Simulation summary

We ran PBEsol on zinc-blende AlP [F-43m] and found that its volume is 20.5 Å³ per atom.
When zinc-blende AlAs (+4.5% [001] uniaxial strain) is calculated with LAK, the lowest optical phonon at the zone centre (negative if imaginary) is 352.9 cm⁻¹.
When ordered Na1.75Li0.25Se [P-43m] is calculated with PBEsol, the static permittivity is 8.2.
When PbSe [Fm-3m] (lattice fixed to that of SnSe) is calculated with PBEsol, the mean distance to the nearest neighbour is 2.971 Å and the mean distance from the Pb site to its 6 nearest neighbours is 2.971 Å.
We ran LDA on Cs2NaYCl6 [Fm-3m] and found that its mean electron mass is 1.49 electron masses.
We ran r²SCAN on rock-salt YAs [Fm-3m] (remark: doubtful) and found that its electron-phonon coupling constant λ is 0.088 and its electrons' mean free path at 300 K is 32.27 nm.
Experimentally, unstrained NaRhO2 (R-3m) has a = 3.097, c = 15.527 Å (diffraction). When O3-NaRhO2 (-3% biaxial strain parallel to (0001)) is calculated with PBEsol, the lattice constant a is 3.028 Å, the lattice constant c is 15.68 Å, the density is 6.316 g/cm³, the mean distance to the nearest neighbour is 2.117 Å, the shortest distance from O to its first shell of neighbours is 2.043 Å and the longest distance from O to its first shell of neighbours is 2.043 Å.
We ran HSE06 on LiAlSi [F-43m] (+1% biaxial strain in the (110) plane) and found that its theoretical smallest direct gap is 2.142 eV.
Measurements on NaZnSb (P4/nmm) at ambient pressure find a volume of 24.61 Å³/atom (diffraction). When NaZnSb [P4/nmm] (at p = 1 GPa) is calculated with optB86b-vdW, the volume is 23.6 Å³ per atom.
When B1 CaS (at p = 3 GPa) is calculated with LDA, the hole mass (harmonic mean over directions) is 0.433 m_e.
When L10 PtZn [P4/mmm] is calculated with PBEsol, the density of states within about 0.2 eV of the Fermi level is 0.216 states/eV per atom, the mean Fermi velocity is 11.41 10⁵ m/s, the Drude plasma energy (mean over directions) is 7.463 eV, the Drude plasma energy (in the basal plane) is 6.700 eV, the Drude plasma energy (along c) is 8.793 eV and the resistivity times mean free path, ρλ (mean over directions) is 10.61 10⁻¹⁶ Ω m².
When unstrained V (Im-3m) is measured, the plasma energy is 5.29 eV (from infrared Drude fit, optical). When V [Im-3m] (+1% biaxial strain in the (001) plane, other dimensions held) is calculated with PBE, the density of states within about 0.2 eV of the Fermi level is 1.838 states/eV per atom, the mean Fermi velocity is 3.807 10⁵ m/s, the Drude plasma energy (mean over directions) is 7.897 eV, the Drude plasma energy (in the basal plane) is 7.874 eV, the Drude plasma energy (along c) is 7.943 eV and the resistivity times mean free path, ρλ (mean over directions) is 3.569 10⁻¹⁶ Ω m².
We ran WC on rock-salt TiC [Fm-3m] and found that its density of states within about 0.4 eV of the Fermi level is 0.163 states/eV per atom.
In experiments on NbC (Fm-3m) at ambient pressure, the volume is 11.16 Å³/atom (diffraction). We ran PBE on rock-salt NbC [Fm-3m] (at p = 5 GPa) and found that its volume is 11.2 Å³ per atom.
When AgMo3 [P4/mmm] is calculated with PET-OMat-S (machine-learned potential), the shear modulus (Hill average) is 54.77 GPa, the Young's modulus (Hill average) is 147.5 GPa, the elastic constant C11 is 187.6 GPa, the elastic constant C12 is 151.9 GPa, the elastic constant C13 is 139.8 GPa and the elastic constant C33 is 199.7 GPa.
We ran PBEsol on TaRuCo2 [P4/mmm] and found that its elastic Debye temperature is 467.5 K.